DFT results

GaAlN2 in R3m, (11-20) surface, 4.7 Å film by HSE06@PBE -> CBM depth below vacuum 3.73 eV
CuAl3 in C2/m, (010) surface, 8.3 Å film by PBEsol -> vacuum work function 4.11 eV
cubic double perovskite Ba₂YNbO₆ (110) surface, film thickness 8.9 Å by HSE06@PBE -> calculated direct gap E_g,dir 3.785 eV [observed: bulk Ba2YNbO6 (Fm-3m): band gap 3.8 eV (powder, diffuse reflectance)]
trigonal cesium rubidium chloride (Cs₅RbCl₆) in P-3m1, S dopant on a Cl site (site 3 of 3), site fraction 1/18 by PBEsol (remark: doubtful) -> maximum local spin moment 0.812 μ_B
hexagonal Ni₃Sn by LDA -> N(E) within ~0.4 eV of E_F 0.831 states/eV per atom
rhombohedral cadmium iodide (CdI₂) in R-3m, atomically thin sheet, thickness of 2 layers by r²SCAN+rVV10 -> IP 6.59 eV
In2Ga3Sb5 in C2, Si substituting for Ga (site 2 of 2), 1 in 9 by r2SCAN -> calculated gap between the highest occupied and lowest unoccupied levels 0.000 eV
Ti4CN3 in Pmmm, neutral N-on-C antisite, 32-atom cell, from the pure elements by LDA -> formation energy E_f -2.40 eV
monoclinic Al₂B₂N₃P (010) surface in Cm, film thickness 6.7 Å by PBE+D3 -> calculated direct gap E_g,dir 1.763 eV
monoclinic Bi₄AsTe₄I in C2/m by LDA (remark: doubtful: it includes the strain energy of another functional's geometry) -> enthalpy of formation -0.15 eV/atom
monoclinic tantalum titanium selenide (TaTi₂Se₆) in C2/m by PET-MAD-S 1.6 (machine-learned potential) (remark: doubtful: it includes the strain energy of another functional's geometry) -> enthalpy of formation -1.18 eV/atom
CsAs4F13 in I-4, neutral F vacancy (site 4 of 4), 36-atom cell, from the pure elements by LDA (remark: doubtful: it includes the strain energy of another functional's geometry) -> formation energy E_f 4.79 eV
PtCoO₂ delafossite, neutral O monovacancy, supercell size: 28 atoms, reference: pure elements by PBE (remark: doubtful: it includes the strain energy of another functional's geometry) -> formation energy E_f 2.88 eV
tetragonal WNi intermetallic in P4/mmm, (110) surface plane, film thickness 9.3 Å by PBEsol -> N(E) within ~0.2 eV of E_F 0.943 states/eV per atom
EuCuAs in P63/mmc by LDA -> lattice parameter a 4.105 Å, c 7.940 Å [observed: a = 4.26, c = 8.286 Å (hexagonal BeZrSi-type, single crystal, single-crystal X-ray diffraction)]
sodium aluminum silicide (NaAlSi), (100) surface slab, ~8 Å thick, outermost Al replaced by Sn by r2SCAN -> N(E) within ~0.2 eV of E_F 0.148 states/eV per atom
monoclinic PdNiGeSi in P2₁/m by PBEsol -> N(E) within ~0.4 eV of E_F 0.338 states/eV per atom
vaesite (NiS₂), (001) surface plane, film thickness 11.0 Å by PET-OMat-S (machine-learned potential) -> specific surface energy 0.23 J/m^2
γ-HMnO₂ in P2₁/c, F dopant on an O site (3-fold site), site fraction 1/16 by LDA (remark: doubtful) -> M_tot per cell 0.110 μ_B, maximum local spin moment 4.190 μ_B
cubic Hg₄Te₃S in P-43m by PBEsol -> transverse acoustic velocity v_T in polycrystalline form 1.206 km s⁻¹, Debye temperature from elastic constants 127.5 K
2H-SnS₂, atomically thin sheet, thickness of 3 layers by PBE+D3 -> CBM depth below vacuum 5.25 eV [observed: SnS2 (P-3m1): electron affinity 4.16 eV (single crystal, 300 K, slight surface contamination, possible band bending, XPS and IPES)]
rhombohedral NaScSTe in R3m by BLYP -> harmonic mean of the directional hole effective masses 0.376 m₀
trigonal Ga₂TeSe in P3m1, atomically thin sheet, thickness of 3 layers by PBE+D3(BJ) (remark: doubtful) -> CBM depth below vacuum 3.86 eV
In3Al2P5 in Imm2, neutral Al vacancy, 30-atom cell, from the pure elements by PBE (remark: doubtful: it includes the strain energy of another functional's geometry) -> formation energy E_f 4.52 eV
delta′-NbN in P63/mmc, (10-10) surface, 10.3 Å film by PBEsol -> N(E) within ~0.2 eV of E_F 0.532 states/eV per atom
triclinic Ga₄Al₂As₅P in P1 by MS2 -> effective mass of electrons 0.19 m₀
rhombohedral Pb₂TeS (11-20) surface in R-3m, film thickness 8.9 Å by WC -> IP 4.80 eV
monoclinic gallium indium oxide (GaIn₃O₆) in Cm by PBE+D3(BJ) -> effective mass of electrons 0.17 m₀
anatase-type ZrO2 in I41/amd, (100) surface, 8.1 Å film by PBE -> calculated band gap 3.79 eV [observed: bulk ZrO2 (phase not stated): band gap 5.8 eV (indirect)]
Sr2SnS4 in Ama2, neutral S vacancy (3-fold site), 28-atom cell, from the pure elements by MS2 (remark: doubtful: it includes the strain energy of another functional's geometry) -> formation energy E_f 1.71 eV
Nb2WCN2 in P3m1, (11-20) surface, 7.4 Å film by PET-OMAD-S (machine-learned potential) -> specific surface energy 3.09 J/m^2
hexagonal SnSiC₂ in P6₃mc by SevenNet-l3i5 (machine-learned potential) -> C44 80.47 GPa